| crystal | symmetry | system | lab value | theory | remark | volume [A^3/atom] |
|---|---|---|---|---|---|---|
| trigonal MgSnCl6 | P312 | - | - | HSE06 | - | 23.5 |
| trigonal PbCdS2 | P3m1 | at 2 gigapascals | - | PBEsol | - | 27.9 |
| orthorhombic Mg3PbH2 | Cmcm | - | - | HSE06 | - | 16.1 |
| hexagonal Hf2ZrCr3N6 | P-62m | - | - | PET-OMat-S (machine-learned potential) | - | 9.9 |
| orthorhombic Mo2IrAg2Pt3 | Pmm2 | -1% axial strain in the [001] direction | - | HSE06 | - | 15.2 |
| tetragonal NdPd2Sn2 | I4/mmm | -3% axial strain in the [100] direction | - | MACE-MPA-0 (machine-learned potential) | - | 23.0 |
| FeSi-type PtAl | - | -0.8% axial strain in the [001] direction | - | HSE06 | - | 14.4 |
| MnP-type IrSi | Pnma | +3% uniaxial strain along [010] | unstrained IrSi (Pnma): volume 13.99 Å³/atom (diffraction) | r²SCAN | - | 14.3 |
| rhombohedral Mn6Te5S | R32 | - | - | HSE06 | not the ground state; doubtful: it relaxed to a cell whose proportions differ from the given one's by over 8% | 24.5 |
| tetragonal IrRhZnAl | P42/mmc | - | - | PBEsol | - | 13.2 |
| rhombohedral PdCu | R-3m | - | PdCu (Pm-3m): volume 13.34 Å³/atom (diffraction) | BLYP | - | 14.7 |
| orthorhombic Ta3Ru3Pd2 | Pmmm | - | - | PET-OMat-S (machine-learned potential) | - | 15.6 |
| tetragonal WRhNi2 | I4/mmm | -0.5% (100) biaxial strain | - | MACE-MPA-0 (machine-learned potential) | - | 12.9 |
| orthorhombic CoNi3Si8 | Cmmm | +2.25% (010) biaxial strain | - | r²SCAN | - | 13.0 |
| orthorhombic LaZrAgN | Cmcm | - | - | PBEsol | - | 18.9 |
| Ti2RhNiAg2Al2 | Fmm2 | - | - | PBEsol | - | 14.8 |
| orthorhombic MgNiAg4Si2S8 | Amm2 | - | - | r²SCAN | - | 20.8 |
| tetragonal Co2NiAl5 | I4mm | - | - | vdW-DF3-opt2 | - | 12.5 |
| monoclinic C6F4I2 | P21/c | -1% (001) biaxial strain | unstrained C6F4I2 (P21/c): volume 17.39 Å³/atom (180 K, diffraction) | PET-MAD-S 1.6+D3(BJ) (machine-learned potential) | - | 17.8 |
| hexagonal Al3B5N8 | P-6m2 | at 6 gigapascals | - | MACE-MPA-0+D3(BJ) (machine-learned potential) | - | 9.7 |
| Ru7PtNi2 | P3m1 | - | - | PET-OMat-S (machine-learned potential) | - | 13.5 |
| monoclinic In5N3As2 | C2 | - | - | r²SCAN | - | 19.8 |
| tetragonal RhCo2Pt2Al5 | P4/mmm | - | - | HISS | doubtful | 13.2 |
| orthorhombic TiCo4Ga3 | Pmmm | - | - | r²SCAN | - | 11.8 |